In6ReO12 (R-3) / r²SCAN / max. atomic moment 0.43 μ_B / magnetisation μ0M 0.00 T / energy of the lowest non-ferromagnetic order relative to the ferromagnetic state -1 meV per magnetic atom
Cd1 Co1 Cs2 O4 (I-4, #82) / r²SCAN / max. atomic moment 2.94 μ_B / magnetisation μ0M 0.00 T / energy of the lowest non-ferromagnetic order relative to the ferromagnetic state -34.5 meV per magnetic atom
Cr1 Te3 (R-3, #148) / r2SCAN+rVV10 / max. atomic moment 3.00 μ_B / magnetisation μ0M 0.00 T / Fermi-level spin polarization magnitude 0.0 % / energy of the lowest non-ferromagnetic order relative to the ferromagnetic state -66 meV per magnetic atom
KCuAsO4 (I-4) / HSE06 / max. atomic moment 0.77 μ_B / magnetisation μ0M 0.11 T / energy of the lowest non-ferromagnetic order relative to the ferromagnetic state 1 meV per magnetic atom
Cr1 Lu2 Mn1 O7 (C2, #5) / r2SCAN+U / max. atomic moment 2.62 μ_B / magnetisation μ0M 0.48 T / energy of the lowest non-ferromagnetic order relative to the ferromagnetic state 1 meV per magnetic atom
TiV2Al (P42/mmc) / PBE / max. atomic moment 0.40 μ_B / magnetisation μ0M 0.00 T / Fermi-level spin polarization magnitude 0.0 % / energy of the lowest non-ferromagnetic order relative to the ferromagnetic state -2.5 meV per magnetic atom
CsVBr3 (P63/mmc) / r²SCAN / max. atomic moment 2.51 μ_B / magnetisation μ0M 0.00 T / energy of the lowest non-ferromagnetic order relative to the ferromagnetic state -107 meV per magnetic atom; vs measured: ordered moment = 1.87 μB (for V, at a low temperature, by neutron scattering)
Na2RuSbO6 (R-3) / r²SCAN / max. atomic moment 1.40 μ_B / magnetisation μ0M 0.00 T / energy of the lowest non-ferromagnetic order relative to the ferromagnetic state -230 meV per magnetic atom
L10 MnNi (P4/mmm, #123) / PBE / max. atomic moment 3.08 μ_B / magnetisation μ0M 0.00 T / Fermi-level spin polarization magnitude 0.0 % / energy of the lowest non-ferromagnetic order relative to the ferromagnetic state -281 meV per magnetic atom
F1 Gd1 O1 (P-62m, #189) / r²SCAN (remark: the magnetic order is undecided) / max. atomic moment 6.91 μ_B / magnetisation μ0M 0.00 T / energy of the lowest non-ferromagnetic order relative to the ferromagnetic state -1 meV per magnetic atom
Mn11 O24 Si1 (P2, #3) / r2SCAN+U / max. atomic moment 2.56 μ_B / magnetisation μ0M 0.00 T / energy of the lowest non-ferromagnetic order relative to the ferromagnetic state -13 meV per magnetic atom
B2 Co3 O6 (R3c, #161) / r²SCAN / max. atomic moment 2.44 μ_B / magnetisation μ0M 0.00 T / energy of the lowest non-ferromagnetic order relative to the ferromagnetic state -25 meV per magnetic atom
F6 K2 Ni1 Pd1 (P4/m, #83) / r2SCAN+U / max. atomic moment 1.70 μ_B / magnetisation μ0M 0.00 T
Fe3 Hf2 Si1 (P63/mmc, #194) / r²SCAN / max. atomic moment 2.09 μ_B / magnetisation μ0M 0.61 T / Fermi-level spin polarization magnitude 15 % / energy of the lowest non-ferromagnetic order relative to the ferromagnetic state 10 meV per magnetic atom
YMnNi (C2/m) / r²SCAN (remark: the magnetic order is undecided) / max. atomic moment 3.77 μ_B / magnetisation μ0M 0.00 T / Fermi-level spin polarization magnitude 0.0 % / energy of the lowest non-ferromagnetic order relative to the ferromagnetic state -3 meV per magnetic atom
Ba1 Fe2 Se4 (I-4, #82) / r2SCAN+rVV10 / max. atomic moment 3.48 μ_B / magnetisation μ0M 0.00 T / energy of the lowest non-ferromagnetic order relative to the ferromagnetic state -378.9 meV per magnetic atom; vs measured: Ba1 Fe2 Se4 (I4/m): ordered moment = 2.09 μB (for Fe, 2 K, neutron powder diffraction)